Calculated properties

Ga2SeS (R3m) by HSE06@PBE -> calculated lowest direct band-gap energy E_dir 1.809 eV
CdSb4 (001) (P21/c), 4.5 Å thick film by GGA-PBE (remark: doubtful) -> calculated lowest direct band-gap energy E_dir 0.680 eV
Mg2AsI (R3m) by GGA-PBE -> calculated lowest direct band-gap energy E_dir 0.740 eV
β-cristobalite SiO2 (I-42d) by r²SCAN -> calculated lowest direct band-gap energy E_dir 6.526 eV [observed: SiO2 (P42/mnm): optical gap 8.75 eV (single crystal, 290 K, optical absorption threshold)]
Pb5S4Te (010) (C2/m), 8.6 Å thick film by HSE -> calculated lowest direct band-gap energy E_dir 1.944 eV
CuPt-ordered GaAlAs2 (R3m), (11-20) surface, 12.1 Å film by HSE06@PBE -> calculated lowest direct band-gap energy E_dir 1.918 eV
Na2PtC2 (11-20) (P-3m1), 6.8 Å thick film by GGA-PBE (remark: doubtful: the gap is so narrow that the bands may be crossed or inverted) -> calculated lowest direct band-gap energy E_dir 0.085 eV
HgCd2S2Se (11-20) (P3m1), 6.3 Å thick film by HSEsol -> calculated lowest direct band-gap energy E_dir 2.226 eV
NbNO (110) (I41md), 5.6 Å thick film by HSE06@PBE -> calculated lowest direct band-gap energy E_dir 3.352 eV [observed: NbNO (P21/c): optical gap 2.1 eV (at an unstated temperature, on a film)]
zinc-blende CdTe (F-43m), (110) surface, 4.7 Å film by HSE06@PBE -> calculated lowest direct band-gap energy E_dir 2.631 eV [observed: bulk CdTe (F-43m): band gap 1.5 eV (bulk)]
Al5P2As3 (100) (I-4m2), 4.0 Å thick film by HSE -> calculated lowest direct band-gap energy E_dir 2.918 eV
AlSe (C2/m) by r2SCAN+D3(BJ) -> calculated lowest direct band-gap energy E_dir 2.524 eV
wurtzite MgO (11-20) (P63mc), 13.2 Å thick film by r²SCAN -> calculated lowest direct band-gap energy E_dir 3.834 eV [observed: bulk MgO (Fm-3m): band gap 7.8 eV (direct)]
Sb4AsTe4Br (Cm), nanosheet, 1-layer slab by HSE -> calculated lowest direct band-gap energy E_dir 1.154 eV
InGa2As3 (Cmc21) by GGA-PBE (remark: doubtful: the gap is so narrow that the bands may be crossed or inverted) -> calculated lowest direct band-gap energy E_dir 0.134 eV
Bi4Sb2Te9 (C2/m), nanosheet, 1-layer slab by HSE06@PBE -> calculated lowest direct band-gap energy E_dir 1.490 eV
TiO2(B) by HSE -> calculated lowest direct band-gap energy E_dir 4.591 eV [observed: TiO2 (anatase, I41/amd): smallest direct gap 3.98 eV (experiment quoted from earlier work)]
ZrSiO4 (110) (I41/amd), 7.1 Å thick film by PBE0@PBE -> calculated lowest direct band-gap energy E_dir 6.885 eV
chalcopyrite CdGeAs2 (I-42d), (110) surface, 8.4 Å film by MS2 -> calculated lowest direct band-gap energy E_dir 0.943 eV [observed: bulk CdGeAs2 (I-42d): band gap 0.54 eV (298 K)]
w-BN (11-20) (P63mc), 3.8 Å thick film by HSE03 -> calculated lowest direct band-gap energy E_dir 3.832 eV [observed: BN (hexagonal (h-BN), P63/mmc): smallest direct gap 6.45 eV (film, doped, 300 K, photocurrent excitation spectroscopy)]
GaAlO3 (0001) (R-3), 4.5 Å thick film by WC -> calculated lowest direct band-gap energy E_dir 2.734 eV [observed: GaAlO3 (alloy, R-3c): band gap 6.45 eV (film, XPS energy-loss onset)]
Y2Si3N4O3 (100) (P-421m), 7.6 Å thick film by HSE06@PBE -> calculated lowest direct band-gap energy E_dir 2.681 eV
Na3LiS4 (11-20) (P-6m2), 10.8 Å thick film by HSE06@PBE -> calculated lowest direct band-gap energy E_dir 2.245 eV
SnSSe (P63mc), sheet, 1 layer by r2SCAN+D3(BJ) -> calculated lowest direct band-gap energy E_dir 1.749 eV
SnGeSi (001) (C2/m), 5.3 Å layer with hydrogen surface passivation by HSE -> calculated lowest direct band-gap energy E_dir 2.046 eV
In4AlP2As3 (I-4m2) by PBE+D3 -> calculated lowest direct band-gap energy E_dir 0.458 eV
hexagonal ZnS (10-10), 6.6 Å thick film by HSE06@PBE -> calculated lowest direct band-gap energy E_dir 3.585 eV [observed: bulk ZnS (2H, P63mc): band gap 3.91 eV (2 K, gap at Gamma)]
PbSnS2 (R-3m), (10-10) surface, 7.1 Å film by HSE06@PBE -> calculated lowest direct band-gap energy E_dir 1.348 eV
ferroelectric LiNbO3 (11-20), 7.8 Å thick film by HSE06@PBE -> calculated lowest direct band-gap energy E_dir 4.938 eV [observed: bulk LiNbO3 (R3c): smallest direct gap 4.3 eV (single crystal, 298 K, direct transition)]
GeSi3 (P3m1), (11-20) surface, 5.8 Å film, hydrogen-capped by HSE -> calculated lowest direct band-gap energy E_dir 3.197 eV
AlGaN2 (P3m1) by GGA-PBEsol -> calculated lowest direct band-gap energy E_dir 2.839 eV
ilmenite-type ZnSnO3 (R-3), (10-11) surface, 8.9 Å film by PBE0@PBE -> calculated lowest direct band-gap energy E_dir 3.484 eV [observed: bulk ZnSnO3 (R-3): optical gap 3.7 eV (at an unstated temperature, by optical absorption)]